Calculated properties

Compound; Symmetry; Case; lab value; Functional; Atomic volume [Å^3/atom]
orthorhombic bismuth vanadate; -; -; volume 13.51 Å³/atom (diffraction); r²SCAN; 13.3
GdMn0.5Ti0.5O3; No. 62; chemically disordered alloy; -; r²SCAN+U; 12.1
Co2Fe0.25Mn0.75Al; Fm-3m; random alloy; -; r²SCAN; 11.3
tetragonal BiTh2N2; No. 139; -; volume 22.62 Å³/atom (diffraction); r²SCAN; 23.4
monoclinic Y2Hf2N3; No. 12; -; -; r²SCAN; 15.1
orthorhombic Cu3PSe4 (copper selenophosphate); No. 31; -; volume 20.45 Å³/atom (diffraction); r²SCAN; 20.4
Fe0.25W0.75; No. 229; chemically disordered alloy; -; r²SCAN; 15.0
rhombohedral Ti3SbS8; No. 166; -; -; r²SCAN+rVV10; 21.0
HfSiS0.75Se0.25; No. 129; chemically disordered alloy; -; r²SCAN+rVV10; 16.9
monoclinic ordered GeTe0.5S0.5; No. 11; -; -; r²SCAN; 25.2
monoclinic LiSrScTe3; No. 11; -; -; r²SCAN+rVV10; 29.1
Ga0.633In0.367N; No. 186; chemically disordered alloy; -; r²SCAN; 12.8
monoclinic FePdCl5; No. 15; -; -; r²SCAN+U+rVV10; 26.1
Zr0.5Hf0.5SiO4; No. 141; chemically disordered alloy; -; r²SCAN; 10.9
Al0.254Pt0.746; Fm-3m; random alloy; -; r²SCAN; 15.0
Y5.333Sc0.667WO12; No. 148; chemically disordered alloy; -; r²SCAN; 13.3
La0.25V0.75Pd3; No. 221; chemically disordered alloy; -; r²SCAN; 15.6
CaAg0.75Pt0.25Sb; Pnma; random alloy; -; r²SCAN; 24.6
rhombohedral NaV3Br8; No. 166; -; -; r²SCAN+U+rVV10; 26.3
TiCu0.75Ni0.25Si; No. 62; chemically disordered alloy; -; r²SCAN; 13.4
chalcopyrite cadmium germanium arsenide; -; -; -; r²SCAN+rVV10; 24.9
hexagonal NiPdAs; No. 189; -; -; r²SCAN; 13.8
NbBi; Pmma; -; -; r²SCAN+rVV10; 25.2
Ag0.1Cu0.9InTe2; No. 122; chemically disordered alloy; -; r²SCAN+rVV10; 30.2
monoclinic NiIrSe4; No. 12; -; -; r²SCAN+rVV10; 19.1
NiPt5; Cmmm; -; -; r²SCAN; 14.7
monoclinic PtVTe4; No. 12; -; -; r²SCAN+rVV10; 26.9
monoclinic Fe2VSe4; No. 8; -; -; r²SCAN+rVV10; 21.1
Pd0.5Pt1.5Al3; No. 164; chemically disordered alloy; -; r²SCAN; 15.9
Ta1.5Cr1.5B4; No. 71; chemically disordered alloy; -; r²SCAN; 9.4
As2S2.833O0.167; No. 14; chemically disordered alloy; -; r²SCAN+rVV10; 23.6
Ca4Bi0.467P1.533O; No. 139; chemically disordered alloy; -; r²SCAN+rVV10; 22.5